Simulation summary

## Ta₂Mo₅ intermetallic in R3̄m
r²SCAN results
atomic volume: 16.3 Å³ per atom

## Cr₂FeGa intermetallic in F4̄3m
PET-OMat-S (machine-learned potential) results
atomic volume: 12.1 Å³ per atom

## ordered AlP₀.₅As₀.₂₅Sb₀.₂₅ in P3m1
B3PW91 results
theoretical VBM–CBM gap: 1.52 eV

## NbFe₂Ni₅ intermetallic in I4/mmm
SCAN+rVV10 results
electronic density of states near the Fermi level (within about 0.2 eV): 0.584 states/eV per atom
spin polarization P close to the Fermi level: -75.77 %
largest single-site spin moment (m_max): 2.670 Bohr magnetons

## Pb₄HgSe₂Te₃ in I4mm
HLE17 results
electronic density of states near the Fermi level (within about 0.2 eV): 0.362 states/eV per atom

## AgZnIn2 in R-3m
GGA-PBEsol results
electronic density of states near the Fermi level (within about 0.2 eV): 0.321 states/eV per atom

## Rb₄BeAsP in Cm
PET-MAD-S 1.6 (machine-learned potential) results
transverse acoustic velocity vT in polycrystalline form: 1.446 km s⁻¹
θD from elastic constants: 144.9 K

## calcium gold germanide (CaAuGe₂) in Cmcm, lattice parameters set to SrAuGe₂ values
LDA results
theoretical VBM–CBM gap: 0.00 eV

## 2H-AgGaO₂ in P6₃/mmc
GGA-PBEsol results
remark: without LO-TO splitting
highest Γ-point phonon frequency: 685 cm-1
lab value: AgGaO2 (3-layer polytype, R-3m): highest zone-centre phonon 674 cm⁻¹ (powder, Raman)

## BaYSe₂Cl in P4/mmm
r²SCAN results
heat of formation: -2.31 eV atom⁻¹

## MnFe₅In₄ intermetallic in P4/mmm
GGA-PBEsol results
electronic density of states near the Fermi level (within about 0.2 eV): 1.172 states/eV per atom
spin polarization P close to the Fermi level: -50.74 %
largest single-site spin moment (m_max): 2.140 Bohr magnetons
magnetocrystalline anisotropy energy density (positive for an easy axis): -0.928 MJ/m³
orbital moment of the most magnetic element: 0.080 Bohr magnetons

## cesium strontium hydride (CsSrH₃) in Pm3̄m, -1% uniaxial deformation along [001]
GGA-PBEsol results
remark: without LO-TO splitting
highest Γ-point phonon frequency: 1107 cm-1

## LaIrPd intermetallic in Imma, biaxial ε∥ = +1.5%, (001) plane
CHGNet 0.3.0 (machine-learned potential) results
atomic volume: 20.0 Å³ per atom

## Cu₄Ag₃In₃Sn₂ intermetallic in R3m
PET-OMat-S (machine-learned potential) results
bulk modulus: 65 GPa

## Sr₂OTe in P4/nmm, at 8 GPa
r²SCAN results
conduction-band effective mass: 0.32 m₀

## gold copper gallium sulfide (AuCu₂GaS₄) in Fmm2
GGA-PBEsol results
electronic density of states near the Fermi level (within about 0.4 eV): 0.573 states/eV per atom

## AgCu₂PS₄ in I4̄2m
GGA-PBEsol results
conduction-band effective mass: 0.20 m₀

## ordered Cd₀.₅Hg₀.₅Se₀.₂₅Te₀.₇₅ in Ima2
TM results
remark: doubtful: it includes the strain energy of another functional's geometry
configurational energy (Amm2 ordering taken as zero): 6.823 meV/atom

## barium titanium niobium oxide (Ba₂TiNbO₆) in P4/mmm
r²SCAN results
atomic volume: 13.3 Å³ per atom

## USiS in P4/nmm, +1.6% biaxial strain in the (001) plane
TM results
electronic density of states near the Fermi level (within about 0.2 eV): 1.230 states/eV per atom
spin polarization P close to the Fermi level: 70.84 %
largest single-site spin moment (m_max): 1.743 Bohr magnetons
strain-induced change in total energy: 9.077 meV/atom
average of the two in-plane principal stresses (tension taken as positive): 4.744 GPa

## ScNiBi₂ intermetallic in P4/nmm, at 2 GPa
r²SCAN results
electronic density of states near the Fermi level (within about 0.2 eV): 0.581 states/eV per atom

## WRhNi2 in P4/mmm, on the lattice of TaRhNi2
r²SCAN+rVV10 results
electronic density of states near the Fermi level (within about 0.2 eV): 0.864 states/eV per atom
Fermi-surface average of vF: 2.737 10⁵ m/s
spin polarization P close to the Fermi level: 32.14 %
largest single-site spin moment (m_max): 0.420 Bohr magnetons

## pseudobrookite-type Al₂TiO₅, +1% uniaxial deformation along [001]
vdW-DF2 results
conduction-band effective mass: 2.44 m₀

## NaBa2Fe2N3 in C2/c
r²SCAN results
theoretical VBM–CBM gap: 0.82 eV